GaAlIn2Se4 (P1, #1)
functional: LDA
remark: doubtful: it relaxed to a cell whose proportions differ from the given one's by over 8%
volume: 25 Å³ per atom

Mg2C3 (dimagnesium tricarbide) (C2/m, #12), +1.5% (100) biaxial strain
functional: PBEsol
volume: 11 Å³ per atom

AlCu2Ni2 (I4/mmm, #139), -2% (001) biaxial strain
functional: PET-OMat-S (machine-learned potential)
volume: 12 Å³ per atom

Ba3O2Te (P-3m1)
functional: r2SCAN
volume: 27 Å³ per atom

ordered Si0.5Sn0.5 (Fmmm, #69)
functional: SevenNet-l3i5 (machine-learned potential)
volume: 29 Å³ per atom

CaZn7O8 (P3m1)
functional: SevenNet-l3i5 (machine-learned potential)
volume: 13 Å³ per atom

GaZnAu2La (F222, #22)
functional: optB88-vdW
remark: doubtful: it relaxed to a cell whose proportions differ from the given one's by over 8%
volume: 22 Å³ per atom

NbHfC (Fmmm, #69)
functional: r²SCAN-L
volume: 14 Å³ per atom

Ga2Rh3Y (P6/mmm, #191)
functional: HSE06
volume: 17 Å³ per atom

N2S3O2 (C2/c, #15), at 2 gigapascals
functional: HSE06+D3(BJ)
volume: 15 Å³ per atom

cubic antiperovskite SnSr3O, +1.2% (001) biaxial strain
functional: N12
volume: 27 Å³ per atom

Cu4Ni (I4/m, #87)
functional: r²SCAN+rVV10
volume: 11 Å³ per atom

SrN3Cl (P21/m, #11)
functional: SevenNet-0 (machine-learned potential)
volume: 18 Å³ per atom

GaB4As3PSb (P1, #1)
functional: PBEsol
volume: 15 Å³ per atom

Mg2K2Si2O7 (P-31m, #162)
functional: SCAN
volume: 11 Å³ per atom

ordered GaP0.75As0.25 (P3m1, #156), -1% (11-20) biaxial strain
functional: SCAN+rVV10
volume: 20 Å³ per atom

Pt2SrB2C (I4/mmm, #139)
functional: r2SCAN
volume: 13 Å³ per atom

ilmenite-type calcium tin oxide, +2% (0001) biaxial strain
functional: PBEsol
volume: 14 Å³ per atom
experiment: unstrained CaSnO3 (R-3): volume 13.29 Å³/atom (diffraction)

Ni2MgCa2 (Immm, #71)
functional: r2SCAN
volume: 21 Å³ per atom

Mg2Cd3Te5 (R-3m)
functional: LDA
volume: 26 Å³ per atom

AlGaTe2Se (Cc, #9)
functional: PET-MAD-S 1.6+D3(BJ) (machine-learned potential)
volume: 29 Å³ per atom

Al9Mo2Ti (Fmmm, #69)
functional: PET-OMAD-S (machine-learned potential)
volume: 15 Å³ per atom

Ag3PdSc4 (P4/mmm, #123)
functional: vdW-DF3-opt1
volume: 19 Å³ per atom

cubic perovskite MoBaO3 (Pm-3m, #221), +1% [001] uniaxial strain
functional: PBEsol
volume: 13 Å³ per atom

Hf3ZrSe8 (P-3m1)
functional: r²SCAN+rVV10
volume: 25 Å³ per atom

C14 WBe2 (P63/mmc, #194)
functional: optPBE-vdW
volume: 11 Å³ per atom

ordered Mg0.4Zn0.6O (R3m, #160)
functional: MACE-MPA-0 (machine-learned potential)
volume: 12 Å³ per atom

PdPt5 (P4/mmm, #123)
functional: EAM (force field)
volume: 15 Å³ per atom

Nb2TaN3 (P4/mmm, #123)
functional: PBEsol
volume: 13 Å³ per atom

Ba4GeP (P4/mmm, #123)
functional: r2SCAN
volume: 40 Å³ per atom

ordered Ga0.5Al0.5N (P4/nmm, #129), at 2.5 gigapascals
functional: MACE-MPA-0 (machine-learned potential)
volume: 9 Å³ per atom

LaSiAl3 (I4mm)
functional: r2SCAN
volume: 20 Å³ per atom